Computed values

| Formula | Space group | System | Theory | Remark | Result | measured |
|---|---|---|---|---|---|---|
| ZrMoN2 | P3m1 | - | GGA-PBEsol | - | cell volume per atom 11 Å3/atom | - |
| Mg3SSe2 | P-6m2 | - | GGA-PBE | - | mh* (harmonic average over directions) 0.574 m_0 | - |
| CdZnAl4O8 | F-43m | - | GGA-PBEsol | - | cell volume per atom 10 Å3/atom | - |
| CuGaO2 | R3m | +2.25% uniaxial strain along [11-20] | GGA-PBEsol | - | D(E) averaged from about 0.2 eV below to about 0.2 eV above EF 0.341 states/eV per atom; strain-induced change in total energy 1.342 meV atom⁻¹; uniaxial normal stress (compression negative) 1.790 GPa | - |
| Ga2AlAs3 | I-4m2 | +3% (001) biaxial strain, out-of-plane dimension fixed | r²SCAN | - | strain-induced change in total energy 20.57 meV atom⁻¹; direction-averaged in-plane stress σip (positive for tension) 4.495 GPa | - |
| spinel tricobalt tetroxide | - | strained +3.6% in shear between [001] and [110] | MACE-MPA-0 (machine-learned potential) | - | strain-induced change in total energy 2.335 meV atom⁻¹; shear component of the stress tensor 2.070 GPa | - |
| MgAl2 | Cmmm | - | r²SCAN | - | density 2.440 g/cm3; mean nearest-neighbour distance 2.894 Å; lattice parameter a 4.146 Å; lattice parameter b 12.46 Å; lattice parameter c 4.126 Å | - |
| GaAlAsSb | P3m1 | -0.5% uniaxial strain along [1-100] | r²SCAN | doubtful: the gap is so narrow that the bands may be crossed or inverted | calculated Eg (direct) 0.068 eV | - |
| Ba2ZrSnO6 | P4/mmm | lattice parameters set to Pb2ZrSnO6 values | r²SCAN | - | mean nearest-neighbour distance 2.231 Å; average nearest-neighbor distance at the 4-coordinate Ba site 2.910 Å | - |
| B1 titanium carbide | - | +1% isotropic strain within the (111) plane | GGA-PBEsol | - | cell volume per atom 10 Å3/atom | unstrained TiC (Fm-3m): volume 10.13 Å³/atom (diffraction) |
| BaCaTi2O6 | R3m | - | r²SCAN | - | lowest optical-branch frequency at the BZ center (negative for an imaginary mode) -117.0 cm-1 | - |
| Cd3SeTe2 | P3m1 | - | PET-OMAD-S (machine-learned potential) | without LO-TO splitting | highest optical phonon frequency at Γ 178 cm-1 | - |
| GeSe | Ibam | at 2 GPa | revTPSS | doubtful: it includes the strain energy of another functional's geometry | enthalpy relative to the rock-salt phase 99.24 meV atom⁻¹ | - |
| SiGe2N4 | P21/m | +1.5% biaxial strain in the (001) plane | HSE06@PBE | - | calculated Eg (direct) 4.350 eV | - |
| YPb3 | Pm-3m | - | LDA | - | cell volume per atom 27 Å3/atom | volume 28.05 Å³/atom (diffraction) |
| HfSiC2 | P3m1 | - | GGA-PBE | - | calculated Eg (direct) 1.219 eV | - |